Computed values

Within r2SCAN with half a core hole, an O atom (neighbours Ga at 1.89 Å (which has 4 O), Ga at 1.90 Å (4 O), Ga at 1.91 Å (4 O)) in amorphous In-Ga-Zn oxide (In:Ga:Zn = 1:3:6) (defect-free, quenched sample 4, 1 eV broadening, energy scale calibrated to ZnO's measured peak) (remark: such values missed their lab check; a learned potential made the glass) is found to have an onset energy of the oxygen K-edge NEXAFS spectrum at the 0.25 Mb level of 533.07 eV, an O K-edge absorption centroid position in the 528–548 eV window of 539.09 eV and an oxygen K-shell absorption peak energy E_p (only peak) of 537.9 eV.

the splitting of adsorbed CH3C(CH)(CH3)N into adsorbed CH3C(CH)CH3 and one nitrogen adatom on the silicon-terminated (10-11) plane of hexagonal MoSi2 was studied in harmonic transition-state theory on rev-vdW-DF2 (remark: this method missed its lab check on barriers), where its log10 k_f(200 °C) in s⁻¹ equals 4.7, its log10 k_f(300 °C) in s⁻¹ equals 6.3, its log10 k_f(400 °C) in s⁻¹ equals 7.4 and its log₁₀(k_−1/s⁻¹), reverse step, per site with θ = 1 for each reacting adsorbate, T = 300 °C equals 8.6.

The reaction SiH3(NSi2H6) → Si3NH7* + H* + H* (in which further bonds part too) on bare (110) face of tungsten (slab cell with a surface area of 1.13 nm²) was studied in optB88-vdW//r2SCAN+rVV10 (remark: not checked against measurements; other bonds change too; the path is probably at a poor site), where its reaction energy to the adsorbed products, relative to the separated reactants equals -4.52 eV.

Within RPBE on rescaled r2SCAN geometries, a freestanding 0.84 nm (10-10) film of molybdenum phosphide (space group P-6m2) ([1-210] transport at 300 K, asymmetrically terminated film of 6 atomic planes, P-terminated top side decorated with ordered Cl adatoms at an areal density of 9.7 nm⁻²) (remark: not checked against measurements; the adsorbed atoms are so close that they probably repel and overlap) is found to have a width-normalized ballistic conductance of 7.36 G₀/nm, a conductance per unit cross-section in the ballistic limit of 0.674 ×10¹⁵ S/m², an area-normalized ballistic conductance relative to bulk of 1.12, a conductivity relative to bulk at the same constant relaxation time of 0.696 and a ballistic conductance relative to the clean film along the same crystal direction of 0.958.

Within rev-vdW-DF2, the band of the bend of OH bonded to Hf (one mode per cell) at the reacting site before the step OH* + EtSH → SEt* + H2O on hydroxylated monoclinic HfO2(-111), with 2.3 terminal OH and 2.3 bridging OH per nm² (1.3 nm² cell) (remark: such values missed their lab check in r2SCAN+rVV10) is found to have a harmonic frequency of 679 cm-1.

Within optB88-vdW//rev-vdW-DF2, Mo(NH2)Br4* dissociation to Mo(NH2)Br3* and Br* on the Mo/N termination of β-Mo2N(001) (remark: the same calculation in rev-vdW-DF2 missed its lab check) is found to have a forward activation barrier from the adsorbed reactant of 0.10 eV.

Within r2SCAN+rVV10, a shorted capacitor of wurtzite AlN (0001) between Al-ended NiAl(001) electrodes (8 cation planes thick, CsCl-type NiAl strained to fit the film, abrupt single-domain model) (remark: not checked against measurements; the electrode is strained by up to 6.0%) is found to have a zero-field out-of-plane polarisation of the structure at the film centre, referenced to the layered hexagonal structure of 137.6 μC/cm2, a displacement field D in the middle of the film of 139.9 μC/cm2 and an out-of-plane strain at the film center relative to bulk with the same in-plane lattice parameters of 0.2 %.

the gas-phase dissociation HfCpH2 → HfH2 + Cp was studied in ωB97M-V//ωB97X-D3(BJ) (remark: not checked against measurements; spin-contaminated), where its BDE at 0 K equals 4.76 eV.

Experimentally, Ba5Al5Sn (P-6m2) has a = 6.051, c = 11.09 Å (diffraction). Within DFT (r2SCAN), Ba5Al5Sn (space group P-6m2) is found to have a lattice constant a of 6.083 angstrom and a cell length c of 11.199 angstrom.

Within RPBE, a substitutional silicon dopant in face-centered cubic iridium (remark: the same calculation in PBEsol missed its lab check) is found to have a principal value of the isotropic elastic dipole tensor, P (positive = expansive) of -3.6 eV.

the gas-phase dissociation RuFCl⁺ → RuF⁺ + Cl was studied in ωB97M-V//ωB97X-D3(BJ) (remark: not checked against measurements), where its energy change on dissociation at 0 K equals 2.32 eV.

the elementary step MoHF5* + H* → MoF5* + H2* on Mo(110) was studied in harmonic transition-state theory on RPBE//rev-vdW-DF2 (remark: only an estimate, as no saddle converged), where its 200 °C forward rate constant per site at unit coverages, log10(k/s⁻¹) equals 2.1, its 300 °C forward rate constant per site at unit coverages, log10(k/s⁻¹) equals 4.4, its 400 °C forward rate constant per site at unit coverages, log10(k/s⁻¹) equals 6.0 and its log₁₀(k_−1/s⁻¹), reverse step, per site with θ = 1 for each reacting adsorbate, T = 300 °C equals 3.9.